PET-OMat-S (machine-learned potential) predicts that Cs4ZnCl6 (Im-3m) (+3% uniaxial strain along [001]) has a V/N of 44 Å³/atom.

PBE gives Fe₃Ni₄ intermetallic (C2/m, monoclinic) ((100) plane strained biaxially by -2%) a V/N of 11 Å³/atom.

SevenNet-0 (machine-learned potential) gives Ni₄MnFe₃ intermetallic (I4/mmm, tetragonal) a V/N of 11 Å³/atom.

PBE+D3(BJ) gives In2SeS (P-3m1) a V/N of 28 Å³/atom.

PBEsol gives the hafnium zirconium titanium nitride HfZrTiN₃ (Imm2, orthorhombic) a V/N of 11 Å³/atom.

PET-OMat-S+D3(BJ) (machine-learned potential) gives BaPbZr2O6 (P4/mmm) a V/N of 15 Å³/atom.

PET-OMAD-S (machine-learned potential) gives the hafnium titanium nitride Hf₃Ti₂N₅ (C2/m, monoclinic) a V/N of 11 Å³/atom.

PBEsol predicts that Sc2MgCdAl2O8 (Pm) has a V/N of 11 Å³/atom.

MACE-MPA-0 (machine-learned potential) predicts that the cadmium tin oxide CdSnO₃ (Cm, monoclinic) ((100) plane strained biaxially by +2%) has a V/N of 13 Å³/atom.

RPBE predicts that the platinum palladium nickel silicide PtPdNi₂Si₄ (Pm, monoclinic) has a V/N of 14 Å³/atom.

MACE-MPA-0 (machine-learned potential) gives Sn₂GeSi₅ (Cm, monoclinic) (+2% [100] uniaxial strain) a V/N of 24 Å³/atom.

GFN1-xTB (tight binding) gives Pb₄SSe₃ (Pmm2, orthorhombic) a V/N of 26 Å³/atom.

PBEsol gives the cadmium zinc selenide Cd₃ZnSe₄ (P3m1, trigonal) ((0001) plane strained biaxially by -1.5%) a V/N of 26 Å³/atom.

r²SCAN gives BaAl2ZrO6 (R32) a V/N of 11 Å³/atom.

PET-OMat-S (machine-learned potential) gives the chromium manganese nickel phosphide CrMn₂Ni₃P₃ (Amm2, orthorhombic) a V/N of 11 Å³/atom.

PBE+D3 predicts that Ga₂SeS (P6₃mc, hexagonal) (-2% [11̄00] uniaxial strain) has a V/N of 24 Å³/atom.

Experimentally, unstrained SnCN2H5I3 (Amm2) has a volume of 21.13 Å³/atom (340 K, diffraction). LDA predicts that α-SnCN₂H₅I₃ (Amm2, orthorhombic) (+3% [010] uniaxial strain) has a V/N of 20 Å³/atom.

PBE predicts that C15 ScAl2 (Fd-3m) has a V/N of 18 Å³/atom.

r²SCAN gives orthorhombic SnTi₃ a V/N of 18 Å³/atom.

PBE+D3(BJ) gives AlB₃N₄ (Pmm2, orthorhombic) (1.5 GPa) a V/N of 10 Å³/atom.

PBEsol predicts that TaMnPSb (P3m1, trigonal) (2 GPa) has a V/N of 16 Å³/atom.

PBE predicts that the lanthanum yttrium lutetium oxide La₂YLuO₆ (P3m1, trigonal) ((0001) plane strained biaxially by -1%) has a V/N of 15 Å³/atom.

MACE-MPA-0 (machine-learned potential) gives the lanthanum iron platinum silicide LaFePtSi₂ (I4̄m2, tetragonal) a V/N of 17 Å³/atom.

LDA predicts that Fe₄Co₃Pd intermetallic (Im3̄m, cubic) has a V/N of 11 Å³/atom.